Computed values

compound	space group	case	theory	remark	result	experiment
Na4Br3Cl	No. 221	at 1 GPa	GW (G0W0 from PBEsol)	-	calculated smallest direct gap 7.058 eV	-
FeCoPtRh	No. 47	-	SevenNet-0 (machine-learned potential)	without LO-TO splitting	top zone-centre optical mode 188 cm^-1	-
Zn2SeTe	No. 160	-	PBEsol	-	cell volume per atom 25 Å3/atom	-
Cr3Rh2Sn2	No. 194	-	PBE	-	cell volume per atom 17 Å3/atom	-
MgZn3O4	No. 156	+0.5% biaxial strain in the (0001) plane	PBE	-	strain-induced change in total energy 0.351 meV atom⁻¹; mean in-plane stress σ∥ (positive = tensile) 1.028 GPa	-
Sn4SiGe5	No. 44	+1.5% biaxial strain in the (001) plane	GFN1-xTB (tight binding)	-	strain-induced change in total energy 3.176 meV atom⁻¹; mean in-plane stress σ∥ (positive = tensile) 1.119 GPa	-
MnFeCo3Pt3	No. 99	-	PET-OMat-S (machine-learned potential)	-	cell volume per atom 13 Å3/atom	-
AgSbS2	No. 160	-	PBE	-	second-order elastic constant C13 46.04 GPa; second-order elastic constant C33 124.3 GPa; second-order elastic constant C44 8.97 GPa; Voigt-Reuss-Hill Poisson ratio ν_VRH 0.374; aggregate compressional wave velocity VP 3.890 km/s; speed of sound (shear waves, polycrystal) 1.744 km/s	-
In3GaS4	-	two-dimensional (2D) nanosheet, +0.5% biaxial strain in its plane	PBEsol	doubtful	mh* (harmonic average over directions) 5.715 mₑ	-
Sn2Ge3	R-3m	+1.6% biaxial strain in the (0001) plane, other dimensions held	PET-OMat-S (machine-learned potential)	-	strain-induced change in total energy 5.354 meV atom⁻¹; mean in-plane stress σ∥ (positive = tensile) 1.768 GPa	-
2H-AgInO2	No. 194	-	LDA	doubtful	mh* (harmonic average over directions) 1.666 mₑ	-
LiEu4B3N6	Im-3m	-	PBE+U	-	formation energy -1.2 eV per atom	-
Pt5SbPb	No. 123	-	r2SCAN	-	DOS near EF (about ±0.2 eV) 0.618 states/eV per atom	-
Cd2AsI	No. 156	-	SevenNet-0 (machine-learned potential)	-	softest optical mode frequency at q = 0 (negative if unstable) 28.91 cm^-1	-
PbBi	No. 12	+1% uniaxial strain along [100], other dimensions held	PBE	-	DOS near EF (about ±0.2 eV) 0.551 states/eV per atom; strain-induced change in total energy 0.473 meV atom⁻¹; longitudinal stress in uniaxial tension (+) or compression (−) 0.400 GPa	-
GeTiCSn	Pmm2	-1% biaxial strain in the (001) plane	PBE	-	DOS near EF (about ±0.2 eV) 0.594 states/eV per atom; strain-induced change in total energy 1.094 meV atom⁻¹; mean in-plane stress σ∥ (positive = tensile) -0.929 GPa	-
Mg2Cd2Zn3Se7	R3m	-	RPBE	-	electron effective mass m* 0.12 mₑ	-
SmTiO2S	No. 123	-	PBE	-	magnetic moment 1.1 Bohr magnetons per atom	-
Ag2ClI	No. 166	-	GFN1-xTB (tight binding)	-	second-order elastic constant C13 49.35 GPa; second-order elastic constant C33 55.46 GPa; second-order elastic constant C44 17.70 GPa; Voigt-Reuss-Hill Poisson ratio ν_VRH 0.397; aggregate compressional wave velocity VP 3.399 km/s; speed of sound (shear waves, polycrystal) 1.407 km/s	-
rock-salt HfN	-	+2.4% biaxial strain in the (001) plane, other dimensions held	TPSS	-	DOS near EF (about ±0.2 eV) 0.312 states/eV per atom; mean carrier speed at the Fermi energy 10.55 10⁵ m/s	-
CuCrTe2	P-3m1	-	HSE03	-	calculated VBM–CBM gap 0.0 eV	-
rock-salt AlAs	-	-3% biaxial strain in the (001) plane	PBE	-	cell volume per atom 18 Å3/atom	unstrained AlAs (F-43m): volume 22.67 Å³/atom (diffraction)
Ta2TiVC4	No. 47	+1.6% biaxial strain in the (010) plane	LAK	-	DOS near EF (about ±0.2 eV) 0.357 states/eV per atom	-
rock-salt PbSe	Fm-3m	-0.8% biaxial strain in the (110) plane	PBEsol	-	cell volume per atom 28 Å3/atom	unstrained PbSe (Fm-3m): volume 28.45 Å³/atom (120 K, diffraction)